With DFT-PBE, we obtain for the neutral point defect Al_Ga (site 1 of 3) in ordered Ga0.5Al0.5Sb (space group Cm, monoclinic) (36-atom supercell, referenced to the pure elements) (remark: doubtful: it includes the strain energy of another functional's geometry) an E_form of -0.05 eV.

With PBE+D3(BJ), we obtain for In2SeS (space group Pm) a directional harmonic mean hole mass ⟨1/m_h*⟩⁻¹ of 0.175 m0.

Calculations on the (11-20) surface of CuPt-ordered InGaSb2 (space group R3m) (6.7 Å film) with DFT-r2SCAN yield an electron affinity of 4.51 eV.

Calculations on Se3S5 (space group Cm, monoclinic) with PBE+D3(BJ) (remark: doubtful: the cell and its end members may not have kept one structure) yield an alloy formation energy referenced to the Pbam phases of selenium and sulfur of 25.05 meV per atom.

With DFT-PBE, we obtain for the neutral point defect v_V in V2MnFe (space group P4/mmm, tetragonal) (32 atoms per supercell) (remark: doubtful) a total spin moment m_s of the cell of 0.748 Bohr magnetons.

Calculations on the neutral point defect Se_S in Se5S (space group C2, monoclinic) (36-atom simulation cell, Se-rich chemical potentials) with PBE+D3(BJ) yield an E_form of 0.02 eV.

With DFT-PBEsol, we obtain for fcc Au (remark: doubtful) a D(E) averaged from about 0.4 eV below to about 0.4 eV above E_F of 0.349 states/eV per atom.

In experiments on PbTiO3 (P4mm), the volume is 12.62 Å³/atom (298 K, diffraction). With DFT-PBEsol, we obtain for tetragonal PbTiO3 a V/N of 12.6 A^3/atom.